compound	space group	system	experiment	theory	volume per atom [Å³ per atom]
ordered PbSi0.25Ge0.75	R3m	-	-	PBEsol	29.3
Ba2IrCuO6	Fm-3m	-	-	r2SCAN	13.2
C8H6O4	P-1	at 4 gigapascals	C8H6O4 (P-1) at ambient pressure: volume = 9.85 Å³/atom (298 K, diffraction)	r²SCAN+rVV10	7.8
In3Al2Ga2N2As5	Cm	-	-	r2SCAN	20.9